Computed values

Hg3AsS4Br (P63mc); r2SCAN; calculated band gap: 1.76 eV; vs measured: band gap = 2.43 eV (optical absorption)
rhombohedral chromium(III) bromide; RPBE (remark: it relaxed far from the starting structure); calculated band gap: 1.47 eV; vs measured: optical gap = 1.48 eV (1.6 K, photoluminescence)
LiF (Fm-3m); HSE06+D3; calculated band gap: 12.08 eV; vs measured: band gap = 13.6 eV (direct, at zone centre)
Tl2BiP2S7 (#15), cell and ions relaxed in r2SCAN+rVV10; G0W0 from r2SCAN, plus r2SCAN's shift by spin-orbit coupling; calculated band gap: 2.66 eV
Pb3Bi(PO4)3 (#9); B3LYP; calculated band gap: 5.35 eV
chalcopyrite copper gallium disulfide; HSEsol; calculated band gap: 2.20 eV; vs measured: band gap = 2.44 eV (chalcopyrite)
scheelite-type hafnium germanate; r2SCAN+rVV10, corrected for spin-orbit coupling; calculated band gap: 5.01 eV
Ga2SnGeS6 (#43), cell and ions relaxed in r2SCAN+rVV10; LC-ωPBE; calculated band gap: 6.95 eV
Tl2TeI6 (#14), cell and ions relaxed in r2SCAN+rVV10; r2SCANh; calculated band gap: 2.13 eV; vs measured: optical gap = 1.47 eV (optical)
perovskite europium manganite; vdW-DF-cx; calculated band gap: 0.00 eV
InI (indium monoiodide) (#63); PBE0; calculated band gap: 2.43 eV
AuTeI (#14); B3LYP (remark: it relaxed far from the starting structure); calculated band gap: 2.08 eV; vs measured: optical gap = 0.9 eV (approximate value, spectral reflectance)
HgIn2Te4 (I-42m), on the r2SCAN+rVV10 structure; QSGW; calculated band gap: 1.56 eV; vs measured: band gap = 0.9 eV (defect stannite, single crystal, 300 K, direct, E perpendicular to c, electroreflectance)
AgPd(IO3)3 (#2); SCAN; calculated band gap: 1.92 eV
EuB6 (Pm-3m); HSE06; calculated band gap: 0.00 eV
AsI3 (R-3), on the r2SCAN+rVV10 structure; HSE06; calculated band gap: 2.82 eV; vs measured: band gap = 2.08 eV (293 K, indirect, optical absorption)
spinel cadmium indium oxide (#227); MS2; calculated band gap: 1.09 eV
Zn3P2S8 (#118), geometry: r2SCAN; r2SCANh; calculated band gap: 3.38 eV; vs measured: band gap = 3.12 eV (optical)
cesium mercury iodide (Cs2Hg3I8) (#8); vdW-DF2; calculated band gap: 1.23 eV
Fe2SiO4 (ferrous orthosilicate) (#62); B3LYP; calculated band gap: 3.14 eV
TlInP2Se6 (#2), cell and ions relaxed in r2SCAN+rVV10; B3LYP (remark: it relaxed far from the starting structure); calculated band gap: 2.49 eV
barium erbium zinc oxide (BaEr2ZnO5) (#62); HSE06 (remark: 4f levels left out); calculated band gap: 4.72 eV
cesium indium telluride (CsInTe2) (#15); BEEF-vdW; calculated band gap: 1.30 eV; vs measured: CsInTe2 (I4/mcm): band gap = 2.16 eV
Li2WO3(TeO3) (#14), geometry: r2SCAN; G0W0 from r2SCAN; calculated band gap: 5.79 eV